DFT results

## tetragonal Re5Ta4Ti in P4/mmm, No. 123
LAK results
N(E) within ~0.2 eV of EF: 0.438 states/eV per atom

## LuAu2Sn in Fm-3m
MACE-MPA-0 (machine-learned potential) results
Poisson's ratio (Voigt–Reuss–Hill average): 0.424

## Pt2ZrTeSe5 in Cm
HSE results
remark: doubtful: it relaxed to a cell whose proportions differ from the given one's by over 8%
formation energy from the elements: -0.76 eV per atom

## tetragonal Pd5WTe in P4/mmm, No. 123
HSEsol results
calculated energy gap: 0.00 eV

## hexagonal TaC in P63/mmc, No. 194
GGA-PBEsol results
volume per atom: 12.9 A^3/atom
measured: TaC (Fm-3m): volume 11.04 Å³/atom (diffraction)

## wurtzite CdSe, ε_[1-100] = -2.4%, uniaxial
HSE results
calculated minimum direct band gap: 1.467 eV
mh* (harmonic average over directions): 0.313 m_0
E(ε) − E(0): 2.365 meV atom⁻¹
uniaxial tensile stress (negative in compression): -1.054 GPa
measured: unstrained CdSe (P63mc): band gap 1.74 eV (300 K), hole mass 0.6 m_e

## monoclinic Bi4Ag2Ba3 in C2/m, No. 12
HSE results
calculated energy gap: 0.00 eV

## CsAgBr2I in I4/mmm
r²SCAN results
crystallographic density Dx: 5.052 g/cm^3
average nearest-neighbor distance: 2.943 Å
unit-cell parameter a: 7.779 Å
length of lattice vector c: 11.46 Å
average first-shell bond length around the I site: 2.747 Å

## trigonal Zr6CO2 in P-31m, No. 162, lattice fixed to that of Ti6CO2
PET-MAD-S 1.6 (machine-learned potential) results
G_Hill: 128.9 GPa
Hill Young's modulus EH: 350.8 GPa
elastic modulus C11: 594.4 GPa
elastic modulus C12: 304.5 GPa
elastic modulus C13: 351.1 GPa
elastic modulus C33: 574.5 GPa

## cubic PbO2 in Fm-3m, No. 225, at a pressure of 3 GPa
HSE results
volume per atom: 12.0 A^3/atom
measured: PbO2 (P42/mnm) at ambient pressure: volume 13.88 Å³/atom (diffraction)

## orthorhombic Pt4ScMgGe2 in Amm2, No. 38
PET-OMAD-S (machine-learned potential) results
G_Hill: 52.81 GPa
Hill Young's modulus EH: 142.2 GPa
Poisson's ratio (Voigt–Reuss–Hill average): 0.346
speed of sound (longitudinal, polycrystalline): 4.194 km s⁻¹
transverse wave speed cT in a polycrystalline solid: 2.033 km s⁻¹
ΘD (elastic): 269.0 K

## trigonal Bi2Ga2Au5Co in P3m1, No. 156
GGA-PBEsol results
N(E) within ~0.2 eV of EF: 0.436 states/eV per atom

## Pt5PdS12 in C2/m, +0.8% uniaxial strain along [100]
HSE06+D3(BJ) results
calculated energy gap: 1.21 eV

## monoclinic TlNiS in C2/m, No. 12
GGA-PBEsol results
formation energy from the elements: -0.29 eV per atom

## cubic Ti7Ir in Fm-3m, No. 225
PET-OMAD-S (machine-learned potential) results
elastic modulus C11: 69.08 GPa
elastic modulus C12: 165.2 GPa
elastic modulus C44: 28.69 GPa

## HfSnPt3Se10 in P3m1
rVV10 results
volume per atom: 23.7 A^3/atom

## chalcopyrite ZnGeAs2, biaxially strained by +3% in the (100) plane, cell otherwise fixed
HSE results
average nearest-neighbor distance: 2.492 Å
minimum distance from As to its nearest neighbors: 2.481 Å
largest As–ligand distance in the first coordination shell: 2.521 Å

## monoclinic ordered Sn0.5Si2.5N4 in Pm, No. 6, [010], [001] shear strain component = +4.5%
DD-RSH-CAM results
50th-percentile optical transition energy: 12.02 eV

## rhombohedral PtB2SiO6 in R-3, No. 148
GGA-PBEsol results
formation energy from the elements: -1.85 eV per atom

## Mn2Ag in I4/mmm
GGA-PBEsol results
remark: not the ground state
magnetic moment: 2.20 Bohr magnetons per atom

## triclinic Mg2SiGeO6 in P1, No. 1, ε_[001] = +1.5%, uniaxial
rigid-ion Morse (force field) results
remark: doubtful: it relaxed to a cell whose proportions differ from the given one's by over 8%
E(ε) − E(0): 1.014 meV atom⁻¹
uniaxial tensile stress (negative in compression): 2.085 GPa

## Hf5SSe9 in P3m1
rVV10 results
electron effective mass m*: 0.48 m_0

## cubic NbFePb2O6 in Fm-3m, No. 225, under uniaxial strain of +2.4% in the [110] direction, other dimensions fixed
HSE results
remark: not the ground state; doubtful: two programs disagree under PBEsol
calculated energy gap: 2.48 eV
measured: unstrained PbFe0.5Nb0.5O3 (perovskite, Cm): band gap 2.67 eV (ceramic)

## triclinic C5H5NS3 in P-1, No. 2
r²SCAN+D3(BJ) results
volume per atom: 12.8 A^3/atom